GGA-PBEsol run on orthorhombic barium strontium titanium oxide (BaSrTi2O6) (Pmma), SL with (m, n) = (2, 2) finished: average volume per atom = 12 A^3/atom
GFN1-xTB (tight binding) run on WMoSe2S2 (P3m1), 4 + 4 superlattice finished: average volume per atom = 18 A^3/atom
PBE+D3(BJ) run on trigonal HfSTe (P3m1) finished: average volume per atom = 25 A^3/atom
MACE-MPA-0 (machine-learned potential) run on orthorhombic Ir2Pd3 intermetallic (Immm) finished: average volume per atom = 15 A^3/atom
SevenNet-l3i5 (machine-learned potential) run on rhombohedral titanium chromium cobalt antimonide (TiCrCo2Sb2) (R3m) finished: average volume per atom = 17 A^3/atom
PET-MAD-S 1.6 (machine-learned potential) run on rhombohedral LaYCF (R-3m), SL with (m, n) = (2, 2) finished: average volume per atom = 18 A^3/atom
GGA-PBEsol run on hcp Pd finished: average volume per atom = 15 A^3/atom [observed: Pd (Fm-3m): volume = 14.71 Å³/atom (diffraction)]
r²SCAN run on orthorhombic InGaPAs (Pmm2), SL with (m, n) = (3, 3) finished: average volume per atom = 24 A^3/atom
GGA-PBE run on tetragonal perovskite PbTiO3 finished: average volume per atom = 14 A^3/atom [observed: volume = 12.66 Å³/atom (90 K, diffraction)]
GGA-PBE run on rhombohedral Hf3Zr3C2N2 (R3), SL with (m, n) = (1, 1) finished: average volume per atom = 15 A^3/atom
GGA-PBEsol run on trigonal RbAu3PI (P3m1) finished: average volume per atom = 31 A^3/atom
PET-MAD-S 1.6 (machine-learned potential) run on trigonal Zr2Ti2NbWN6 (P3m1), SL with (m, n) = (1, 1) finished: average volume per atom = 11 A^3/atom
GGA-PBEsol run on cubic Mg2Ge finished: average volume per atom = 22 A^3/atom
GGA-PBE run on HfTiGe2Si2 (F222), 1 + 1 superlattice finished: average volume per atom = 16 A^3/atom
LDA run on orthorhombic platinum palladium germanide (PtPdGe2) (Pmc2_1) finished: average volume per atom = 16 A^3/atom
PET-MAD-S 1.6 (machine-learned potential) run on tetragonal GaBIn2P4 (P-4m2), SL with (m, n) = (2, 2) finished: average volume per atom = 20 A^3/atom
CHGNet 0.3.0 (machine-learned potential) run on rhombohedral MnFeC2O6 (R32), SL with (m, n) = (2, 2) (remark: not the ground state) finished: average volume per atom = 11 A^3/atom
GGA-PBE run on rhombohedral Zn2C2Co3Ni3 (R-3m), SL with (m, n) = (1, 1) finished: average volume per atom = 11 A^3/atom
LDA run on NbWSe2Te2 (P3m1) finished: average volume per atom = 23 A^3/atom
GGA-PBEsol run on trigonal WMoCSi (P3m1) finished: average volume per atom = 12 A^3/atom
r²SCAN run on hexagonal Y2O3 (P-3m1) finished: average volume per atom = 14 A^3/atom [observed: Y2O3 (Ia-3): volume = 14.91 Å³/atom (diffraction)]
GGA-PBEsol run on tetragonal SiC3 (P-4m2) finished: average volume per atom = 8 A^3/atom
PBE+D3(BJ) run on hexagonal tungsten molybdenum sulfide (WMoS4) (P-6m2) finished: average volume per atom = 17 A^3/atom
Stillinger-Weber (force field) run on 4H-ZnSe finished: average volume per atom = 23 A^3/atom [observed: ZnSe (F-43m): volume = 22.55 Å³/atom (diffraction)]